Calculated properties

monoclinic Li2ScPuS4 [P2/m]; DFT-HSE06; computed minimum direct band gap: 1.47 eV
orthorhombic Nd(HSeO3)(SeO3)·2H2O [P2_12_12_1]; DFT-HSE06 (remark: 4f levels left out); computed minimum direct band gap: 6.26 eV
monoclinic MgV3(P2O7)2 [P2_1/c]; r²SCAN+U; computed minimum direct band gap: 2.73 eV
monoclinic AcCrAsO6 [C2]; DFT-HSE06; computed minimum direct band gap: 2.80 eV; computed band gap with SOC: 2.79 eV
LaCrUO6 [P-31c]; DFT-HSE06; computed minimum direct band gap: 3.20 eV; computed band gap with SOC: 3.00 eV
orthorhombic CsNa2I3 [Immm]; DFT-HSE06; computed minimum direct band gap: 4.60 eV; computed band gap with SOC: 4.32 eV; computed spin-orbit-corrected direct band-gap energy: 4.32 eV
triclinic V4O7F5 [P1]; r²SCAN+U; computed minimum direct band gap: 1.21 eV
cubic TiV2O4 [Fd-3m]; DFT-HSE06; computed minimum direct band gap: 2.15 eV
monoclinic PbH3SBr3 [Cm]; r²SCAN+rVV10; computed minimum direct band gap: 3.26 eV; computed band gap with SOC: 2.32 eV
monoclinic BaYCuSe3 [P2_1/m]; DFT-HSE06; computed minimum direct band gap: 1.48 eV; computed band gap with SOC: 1.47 eV
CeNbN3 [P21/m]; DFT-HSE06; computed minimum direct band gap: 2.14 eV; computed band gap with SOC: 2.05 eV
tetragonal ordered Cs0.8Rb0.2Cl [I4/mmm]; DFT-HSE06; computed minimum direct band gap: 6.25 eV; computed band gap with SOC: 6.16 eV
trigonal U2H2I3Br [P3m1]; DFT-HSE06; computed minimum direct band gap: 1.96 eV
orthorhombic KAgCdSe2 [Cmme]; DFT-HSE06; computed minimum direct band gap: 2.41 eV; computed band gap with SOC: 2.17 eV
orthorhombic strontium dioxide [Immm]; DFT-HSE06; computed minimum direct band gap: 4.35 eV; computed band gap with SOC: 4.21 eV
triclinic C10H10ClNO3 [P-1]; DFT-HSE06; computed minimum direct band gap: 3.19 eV; computed band gap with SOC: 3.17 eV
monoclinic Fe2ZrI8 [C2/m]; r²SCAN+U+rVV10; computed minimum direct band gap: 1.81 eV; computed band gap with SOC: 1.50 eV
orthorhombic CsLi2As [Pmmn]; r²SCAN+rVV10; computed minimum direct band gap: 1.15 eV
monoclinic arsenic dioxide [Pc]; DFT-HSE06; computed minimum direct band gap: 5.15 eV; computed band gap with SOC: 4.95 eV
monoclinic C4H3AgN2O [P2_1/c]; DFT-HSE06; computed minimum direct band gap: 4.03 eV; computed band gap with SOC: 3.78 eV
Pb4Zr2Ta2O13 [P1]; DFT-HSE06; computed minimum direct band gap: 3.42 eV; computed band gap with SOC: 2.73 eV; computed spin-orbit-corrected direct band-gap energy: 3.29 eV
trigonal SrZn2Sb2 [P-3m1]; DFT-HSE06; computed minimum direct band gap: 0.38 eV; computed band gap with SOC: 0.12 eV; computed spin-orbit-corrected direct band-gap energy: 0.13 eV [observed: band gap 0.27 eV (polycrystal, thermal gap from the Seebeck maximum)]
tetragonal vanadium antimonate [I4_1md]; DFT-HSE06; computed minimum direct band gap: 2.31 eV; computed band gap with SOC: 1.69 eV
monoclinic Co2P3O10 [P2_1/m]; DFT-HSE06; computed minimum direct band gap: 0.80 eV
SrV3O9 [C2221]; DFT-HSE06; computed minimum direct band gap: 1.56 eV
monoclinic NiB2S4O16 [C2/c]; r²SCAN+U; computed minimum direct band gap: 4.45 eV
triclinic KGeH2F8 [P-1]; DFT-r2SCAN; computed minimum direct band gap: 1.00 eV
NaTlCa2O4 [Imma]; DFT-HSE06; computed minimum direct band gap: 2.97 eV; computed band gap with SOC: 2.59 eV; computed spin-orbit-corrected direct band-gap energy: 2.98 eV
monoclinic Ga2V2O7 [C2/c]; DFT-HSE06; computed minimum direct band gap: 2.46 eV
trigonal Li2SrSe2 [P-3m1]; DFT-HSE06; computed minimum direct band gap: 4.07 eV; computed band gap with SOC: 3.68 eV; computed spin-orbit-corrected direct band-gap energy: 3.93 eV
hexagonal Cu4(NH3)(CN2)2 [P6_3mc]; DFT-r2SCAN; computed minimum direct band gap: 2.13 eV
triclinic C34H24F6MnN4O8 [P-1]; r²SCAN+rVV10; computed minimum direct band gap: 1.11 eV